ZrTaPt$_8$ (space group No. 65) / PBEsol / formation energy -0.4 eV per atom
HfZr$_2$NbS$_8$ (space group No. 139) / mBEEF / density of states within about 0.4 eV of the Fermi level 0.456 states/eV per atom
SrNbAsO$_2$ (space group No. 123) / PBEsol+DMFT / largest lasting moment of a d shell in the paramagnet 0.056 μB / largest instantaneous moment of a d shell 1.492 μB / mass enhancement of the quasiparticles 1.052
Ag2ZnGeSe4 (space group I-42m) / LDA (remark: doubtful: it includes the strain energy of another functional's geometry) / formation energy -0.2 eV per atom
PtPd$_6$Ag (space group No. 123) / PET-OMat-S (machine-learned potential) / elastic constant C44 65.46 GPa / Poisson's ratio (Hill average) 0.387
CaHgAs (space group No. 12) / HSE06 / calculated band gap 0.6 eV
MgBeCd4Se6 (space group P3m1) / SevenNet-0 (machine-learned potential) / elastic constant C44 10.81 GPa / Poisson's ratio (Hill average) 0.377 / longitudinal speed of sound in a polycrystal 3.539 km/s / transverse speed of sound in a polycrystal 1.575 km/s / elastic Debye temperature 175.8 K
Hf$_2$TaSnS$_8$ (space group No. 156) / rVV10 / formation energy -1.2 eV per atom
NbRu$_5$CoAl$_5$ (space group No. 119), at 6 GPa / HSE12s / calculated band gap 0.0 eV
LuNi$_6$Se$_8$ (space group No. 225) / HSE06 / volume 24 Å³ per atom
Ba$_2$CuO$_2$F$_2$ (space group No. 139) / r2SCAN / lattice constant a 3.913 Å / lattice constant c 14.61 Å / density 6.062 g/cm³ / mean distance to the nearest neighbour 2.385 Å / shortest distance from Cu to its first shell of neighbours 1.957 Å / longest distance from Cu to its first shell of neighbours 1.957 Å
TiPt$_4$S$_4$Se$_6$ (space group No. 156), under +6.75% shear between [1-100] and [0001] / rev-vdW-DF2 / density of states within about 0.4 eV of the Fermi level 0.319 states/eV per atom / energy relative to the unstrained cell 3.736 meV/atom / shear stress -0.153 GPa
Sc$_2$CoAl (space group No. 123) / r2SCAN / elastic constant C12 55.31 GPa / elastic constant C13 73.59 GPa / elastic constant C33 94.01 GPa / elastic constant C44 82.50 GPa / largest spin moment on one atom 1.457 μB / orbital moment of the most magnetic element 0.044 μB
Sr2CuWO6 (space group I4/m), +1.5% biaxial strain in the (100) plane, other dimensions held / r2SCAN / calculated band gap 0.0 eV
monoclinic tetrathiafulvalene (C$_6$H$_4$S$_4$), at 0.5 GPa / r²SCAN+rVV10 / volume 13 Å³ per atom; vs experiment: C6H4S4 (P21/c) at ambient pressure: volume = 13.85 Å³/atom (98 K, diffraction)
SnZn$_5$SeTe$_5$ (space group No. 8) / PBEsol / calculated band gap 0.5 eV